DFT results

HSE06+D3(BJ) predicts that Rb<sub>2</sub>ZrCl<sub>6</sub> (space group R-3) (+2.4% biaxial strain in the (11-20) plane) (remark: without LO-TO splitting) has a highest Γ-point phonon frequency of 336 cm^-1.
HSE06 gives Mg3HgTe4 (space group P-43m) (at 6 GPa) (remark: without LO-TO splitting) a highest Γ-point phonon frequency of 310 cm^-1.
r2SCAN+rVV10 gives ordered Sn<sub>0.4</sub>Ge<sub>0.6</sub>Se<sub>0.2</sub>Te<sub>0.8</sub> (space group R3m) (-2.4% biaxial strain in the (11-20) plane) (remark: without LO-TO splitting) a highest Γ-point phonon frequency of 178 cm^-1.
HSE06 gives SnHf3CGe3 (space group P3m1) (remark: without LO-TO splitting) a highest Γ-point phonon frequency of 664 cm^-1.
r2SCAN predicts that InGa3Sb4 (space group P-4m2) (remark: without LO-TO splitting) has a highest Γ-point phonon frequency of 219 cm^-1.
PET-MAD-S 1.6 (machine-learned potential) predicts that SrHfV<sub>2</sub>O<sub>8</sub> (space group P-3m1) (remark: without LO-TO splitting) has a highest Γ-point phonon frequency of 955 cm^-1.
r2SCAN predicts that Cu<sub>3</sub>VS<sub>2</sub>Te<sub>2</sub> (space group Cmm2) (remark: without LO-TO splitting) has a highest Γ-point phonon frequency of 433 cm^-1.
r2SCAN predicts that NiCo<sub>2</sub>Al<sub>3</sub> (space group P4/mmm) (remark: without LO-TO splitting) has a highest Γ-point phonon frequency of 403 cm^-1.
r2SCAN predicts that AgPbBr<sub>3</sub> (space group Pm) (+1.2% biaxial strain in the (001) plane) (remark: without LO-TO splitting) has a highest Γ-point phonon frequency of 151 cm^-1.
PET-OMat-S (machine-learned potential) predicts that Sn<sub>3</sub>Si<sub>2</sub>C<sub>3</sub> (space group Fmm2) (remark: without LO-TO splitting) has a highest Γ-point phonon frequency of 888 cm^-1.
r2SCAN gives chalcopyrite AgInSe<sub>2</sub> (+1.5% biaxial strain in the (110) plane) (remark: without LO-TO splitting) a highest Γ-point phonon frequency of 202 cm^-1. In experiments on unstrained AgInSe2 (I-42d), the highest zone-centre phonon is 219 cm⁻¹ (single crystal, polarised far-infrared reflectivity at room temperature).
PBEsol predicts that ordered GaP<sub>0.25</sub>As<sub>0.5</sub>Sb<sub>0.25</sub> (space group R3m) (remark: without LO-TO splitting) has a highest Γ-point phonon frequency of 351 cm^-1.
PET-MAD-S 1.6 (machine-learned potential) gives ScHfZn<sub>4</sub> (space group P4/mmm) (remark: without LO-TO splitting) a highest Γ-point phonon frequency of 224 cm^-1.
r2SCAN gives ZrZnAl2 (space group P4/mmm) (at 1.5 GPa) (remark: without LO-TO splitting) a highest Γ-point phonon frequency of 341 cm^-1.
r2SCAN predicts that ordered Cd<sub>0.25</sub>Zn<sub>0.75</sub>O (space group R3m) (-2.4% biaxial strain in the (11-20) plane, other dimensions held) (remark: without LO-TO splitting) has a highest Γ-point phonon frequency of 624 cm^-1.
MACE-MPA-0 (machine-learned potential) predicts that tetrataenite (NiFe) (+3% uniaxial strain along [100], other dimensions held) (remark: without LO-TO splitting) has a highest Γ-point phonon frequency of 236 cm^-1.